Superconducting temperature: calculated and measured

Nb2InC MAX phase (P63/mmc)
- calculated, isotropic Eliashberg theory in r2SCAN: 0.3 K
- calculated, r2SCAN, by McMillan's formula: 0.37 K
- calculated, isotropic Eliashberg theory in PBEsol: 0 K
- calculated, anisotropic Eliashberg theory in PBEsol: 0 K
- calculated, anisotropic Eliashberg theory in r2SCAN: 0.4 K
- calculated, r2SCAN, by Allen and Dynes formula: 0.38 K
- calculated, r²SCAN: 0.33 K
- lab: 7.5 K

La4Sb3 (I-43d)
- calculated, PBEsol + spin-orbit coupling, by McMillan's formula: 1.4 K
- calculated, r2SCAN, by McMillan's formula: 2.8 K
- calculated, r2SCAN, by Allen and Dynes formula: 2.9 K
- calculated, PBEsol + spin-orbit coupling, by Allen and Dynes formula: 1.4 K
- calculated, r²SCAN: 2.6 K
- calculated, PBEsol + spin-orbit coupling: 1.2 K
- lab: 0.25 K (anti-Th3P4 type)

CaPtSi3 (I4mm)
- calculated, PBEsol + spin-orbit coupling: 0.64 K
- calculated, PBEsol + spin-orbit coupling, by Allen and Dynes formula: 0.81 K
- calculated, isotropic Eliashberg theory in r2SCAN: 1.7 K
- calculated, r2SCAN, by Allen and Dynes formula: 2 K
- calculated, r²SCAN: 1.7 K
- calculated, r2SCAN, by McMillan's formula: 2 K
- calculated, PBEsol + spin-orbit coupling, by McMillan's formula: 0.8 K
- calculated, isotropic Eliashberg theory in PBEsol: 0.9 K
- lab: 2.3 K (from the heat capacity's onset, on a polycrystal with impurity phases)

La3Al (Pm-3m)
- calculated, r²SCAN: 16 K
- calculated, anisotropic Eliashberg theory in PBEsol: 10.5 K
- calculated, anisotropic Eliashberg theory in r2SCAN: 15.6 K
- calculated, isotropic Eliashberg theory in PBEsol: 10.4 K
- calculated, r2SCAN, by Allen and Dynes formula: 16 K
- calculated, isotropic Eliashberg theory in r2SCAN: 16 K
- calculated, r2SCAN, by McMillan's formula: 12 K
- lab: 6.06 K (roughly, by heat capacity, on a single crystal)

MnP-type WP (Pnma)
- calculated, isotropic Eliashberg theory in PBEsol: 0.7 K
- calculated, isotropic Eliashberg theory in r2SCAN: 1.2 K
- calculated, anisotropic Eliashberg theory in r2SCAN: 1.3 K
- calculated, anisotropic Eliashberg theory in PBEsol: 0.7 K
- lab: 1.01 K (B31)
- lab: 0.84 K (by electrical resistivity, on a single crystal)

PtSbS (P213)
- calculated, PBEsol + spin-orbit coupling, by McMillan's formula: 2.7 K
- calculated, r²SCAN: 2.6 K
- calculated, r2SCAN, by McMillan's formula: 3.1 K
- calculated, r2SCAN, by Allen and Dynes formula: 3.2 K
- calculated, PBEsol + spin-orbit coupling: 2.3 K
- calculated, PBEsol + spin-orbit coupling, by Allen and Dynes formula: 2.7 K
- lab: 0.15 K (from the onset of zero resistance, on a polycrystal)

Ru7B3 (P63mc)
- calculated, isotropic Eliashberg theory in r2SCAN: 11.9 K
- calculated, r²SCAN: 12 K
- calculated, r2SCAN, by McMillan's formula: 12 K
- calculated, r2SCAN, by Allen and Dynes formula: 13 K
- calculated, anisotropic Eliashberg theory in PBEsol: 14.1 K
- calculated, isotropic Eliashberg theory in PBEsol: 13.8 K
- calculated, anisotropic Eliashberg theory in r2SCAN: 11.9 K
- lab: 2.6 K (from the bulk magnetisation, on a single crystal)
- lab: 2.58 K
- lab: 3.3 K (by resistivity and AC susceptibility, on a polycrystal)

YHg3 (P63/mmc)
- calculated, r²SCAN: 1.1 K
- calculated, PBEsol + spin-orbit coupling, by Allen and Dynes formula: 1.4 K
- calculated, PBEsol + spin-orbit coupling, by McMillan's formula: 1.4 K
- calculated, PBEsol + spin-orbit coupling: 1.2 K
- calculated, r2SCAN, by McMillan's formula: 1.2 K
- calculated, r2SCAN, by Allen and Dynes formula: 1.2 K
- lab: 1 K (give or take 0.1, from the specific heat, on single crystals)

BaGe3 (P63/mmc)
- calculated, isotropic Eliashberg theory in PBEsol: 4.6 K
- calculated, anisotropic Eliashberg theory in PBEsol: 5 K
- lab: 3.9 K (by magnetic susceptibility, on a polycrystal)

high-temperature LaIr2Si2
- calculated, PBEsol + spin-orbit coupling, by Allen and Dynes formula: 1.2 K
- calculated, PBEsol + spin-orbit coupling, by McMillan's formula: 1.2 K
- calculated, r2SCAN, by McMillan's formula: 2.8 K
- calculated, r2SCAN, by Allen and Dynes formula: 2.9 K
- calculated, r²SCAN: 2.4 K
- calculated, PBEsol + spin-orbit coupling: 1 K
- lab: 1.24 K (by heat capacity, on a polycrystal)
- lab: 1.56 K

Ti2InC MAX phase
- calculated, r²SCAN: 0 K
- calculated, isotropic Eliashberg theory in r2SCAN: 0 K
- calculated, anisotropic Eliashberg theory in r2SCAN: 0 K
- calculated, anisotropic Eliashberg theory in PBEsol: 0 K
- calculated, isotropic Eliashberg theory in PBEsol: 0 K
- lab: 3.1 K

A15 Mo3Ge
- calculated, r2SCAN, by McMillan's formula: 1.4 K
- calculated, r²SCAN: 1.2 K
- calculated, isotropic Eliashberg theory in PBEsol: 1 K
- calculated, anisotropic Eliashberg theory in r2SCAN: 1.3 K
- calculated, anisotropic Eliashberg theory in PBEsol: 1.1 K
- calculated, r2SCAN, by Allen and Dynes formula: 1.4 K
- calculated, isotropic Eliashberg theory in r2SCAN: 1.2 K
- lab: 1.43 K (A15)
- lab: 1.42 K (zero-disorder value)

Nb4NiSi (P4/mcc)
- calculated, r2SCAN, by Allen and Dynes formula: 4.3 K
- calculated, r2SCAN, by McMillan's formula: 4.2 K
- calculated, r²SCAN: 3.9 K
- lab: 7.7 K

YPd2Sn (Fm-3m)
- calculated, r2SCAN, by McMillan's formula: 5.5 K
- calculated, r²SCAN: 6.2 K
- calculated, anisotropic Eliashberg theory in r2SCAN: 6.4 K
- calculated, PBEsol + spin-orbit coupling, by McMillan's formula: 5 K
- calculated, r2SCAN, by Allen and Dynes formula: 6.6 K
- calculated, PBEsol + spin-orbit coupling, by Allen and Dynes formula: 5.6 K
- calculated, isotropic Eliashberg theory in PBEsol: 5.1 K
- calculated, anisotropic Eliashberg theory in PBEsol: 5.2 K
- lab: 4.9 K (Heusler)
- lab: 4.92 K (D0_3 (BiF3 type))

Ca3Ir4Ge4 (I-43m)
- calculated, r²SCAN: 5 K
- calculated, PBEsol + spin-orbit coupling, by Allen and Dynes formula: 3.7 K
- calculated, isotropic Eliashberg theory in r2SCAN: 4.4 K
- calculated, PBEsol + spin-orbit coupling: 3.1 K
- calculated, PBEsol + spin-orbit coupling, by McMillan's formula: 3.6 K
- calculated, anisotropic Eliashberg theory in r2SCAN: 5 K
- calculated, r2SCAN, by McMillan's formula: 5.5 K
- calculated, r2SCAN, by Allen and Dynes formula: 5.7 K
- lab: 1.8 K (roughly, from the heat capacity, on a polycrystal)

CaSi2 (I41/amd)
- calculated, isotropic Eliashberg theory in PBEsol: 0.5 K
- calculated, anisotropic Eliashberg theory in PBEsol: 0.6 K
- lab: 1.58 K (α-ThSi2 type, phase made at high pressure)